First-principles data

1. trigonal NiAsO3 (P-31m, trigonal), (0001) face: r2SCAN+U+rVV10 semilocal ionisation energy 5.93 eV, semilocal electron affinity 3.46 eV
2. Ba2O(SeO4) (P21/c): DFT-r2SCAN formation energy -2.10 eV/atom
3. tetragonal YbSi3 (I4/mmm, tetragonal): DFT-r2SCAN magnetic moment 0.00 μB/atom
4. monoclinic SbTeSe4 (P2/m, monoclinic): r2SCAN+rVV10 density 5.79 g/cm³, energy above competing phases 39 meV/atom, cohesive energy 2.77 eV/atom, states at Fermi level 0.38 per eV per atom
5. monoclinic Bi3AlTa12O36 (Cm, monoclinic): HSEsol calculated band gap with spin-orbit coupling 4.36 eV, density 8.39 g/cm³, energy above competing phases 73 meV/atom
6. tetragonal Ba2In7Ge (P-4m2, tetragonal): DFT-r2SCAN magnetic moment 0.00 μB/atom
7. NaTa3O8 (Ibam), (011) surface: DFT-r2SCAN adsorption energy of whole H2 in r2SCAN -0.10 eV
8. orthorhombic Zr2N (Pmmn, orthorhombic): DFT-r2SCAN shear modulus 54 GPa, Young's modulus 145 GPa
9. Mg4NiPb (Immm), (010) surface, no spin: DFT-r2SCAN work function 3.62 eV
10. pyrite-type palladium diarsenide, (100) face: RPBE adsorption energy of H by RPBE 0.13 eV, adsorption energy of O by RPBE 1.35 eV, adsorption energy of H less that of O by RPBE -1.22 eV
11. cubic diindium trioxide: DFT-r2SCAN volume 13.1 Å³/atom [experimental value: volume = 12.94 Å³/atom (diffraction)]
12. rhombohedral Zr16Mo4C19 (R3m, rhombohedral), ISPIN = 1: DFT-r2SCAN volume 12.8 Å³/atom
13. monoclinic manganese selenophosphate (C2/m, monoclinic), neutral V_Mn defect: r2SCAN+rVV10 change of the net moment by a vacancy 3.01 μB
14. triclinic Mn13Fe2 (P-1, triclinic): DFT-r2SCAN shear modulus 60 GPa, Young's modulus 146 GPa
15. cubic Fe6Ga2B (Fm-3m, cubic): DFT-r2SCAN magnetic moment 1.63 μB/atom
16. tetragonal ThTiO4 (I4_1/a, tetragonal), (001) face: r2SCAN+rVV10 surface energy 1.27 J/m2